Computed values

orthorhombic N6 Nb1 Ta5 [Imm2], +1.6% biaxial strain parallel to (001), zero out-of-plane strain / DFT-PBE / mean distance to the nearest neighbour: 2.109 Å / shortest distance from Nb to its first shell of neighbours: 2.066 Å / longest distance from Nb to its first shell of neighbours: 2.078 Å
wurtzite AlSb [P63mc] / DFT-PBEsol / volume: 29.1 Å³ per atom [expt.: AlSb (F-43m): volume 28.86 Å³/atom (diffraction)]
tetragonal Rh1 Ti2 [I4/mcm] / DFT-PBEsol / density of states within about 0.2 eV of the Fermi level: 1.764 states/eV per atom
Al2 Ga1 In3 Se4 Te2, 2D slab, +3% uniaxial strain along the shortest lattice vector, other dimensions fixed / PBE+D4 / mean electron effective mass: 0.21 electron masses